* tetragonal Nd1 Os3 Si3 Th1 (P4/nmm, tetragonal): GGA-PBEsol average volume per atom 18.2 Å³/atom
* Li2TlBi (Fm-3m): GGA-PBE computed E_g 0.00 eV
* trigonal Cl6 Rb2 Ti1 Y1 (P-3m1, trigonal): r2SCAN+U average volume per atom 28.9 Å³/atom
* monoclinic Ni1 O6 V2 (C2/c, monoclinic): derived from the filling of voids (a learned potential's choice of filling) interstitial lithium storage capacity 102 mAh/g
* Na2ZnH4 (P-421c): r²SCAN average volume per atom 14.8 Å³/atom
* orthorhombic Cs4 O12 Pu3 (Immm, orthorhombic): the learned potential PET-OMATPES, at its own relaxed structure and not DFT's volume after relaxation with a machine learning potential 21.36 Å³/atom, ML-potential energy of formation for structures optimised with the same potential -2.420 eV atom⁻¹, MLIP energy above competing phases (MLIP-relaxed structures) 37 meV atom⁻¹
* orthorhombic O3 Rb2 Ti1 (Cmcm, orthorhombic): r²SCAN magnetic moment per atom 0.00 μB/atom
* tetragonal InTe (I4/mcm, tetragonal): r²SCAN computed E_g 0.19 eV [measured: band gap 0.22 eV (polycrystal, optical absorption)]
* tetragonal F6 Fe1 K1 Ni1 (P4_2/mmc, tetragonal): r2SCAN+U fit to orders spin-wave bandwidth from exchange constants fitted to magnetic orderings 91 meV, Weiss temperature θ from a fit to spin-configuration energies -383 K, magnon speed from a fit to the energies of magnetic configurations 18.8 km/s, Néel temperature in the mean-field approximation from a fit to the energies of magnetic configurations 409 K
* hexagonal Gd1 Ni1 Si1 (P-6m2, hexagonal): GGA-PBE largest atomic magnetic moment 6.99 Bohr magnetons, net magnetization 1.50 T, abs((N_↑ − N_↓)/(N_↑ + N_↓)) at E_F 9 %, energetic preference for ferromagnetism over the lowest-lying alternative ordering 4 meV per magnetic atom
* Sc7U2S10 (Pm): r²SCAN ρ 5.01 g/cm3, energy above the convex hull of competing phases 25 meV atom⁻¹, E_coh 5.69 eV atom⁻¹, DOS at E_F 0.54 per eV per atom
* tetragonal Ag1 Nd1 Se2 (P-42_1m, tetragonal): HSE (remark: 4f levels left out) computed min. direct gap 1.79 eV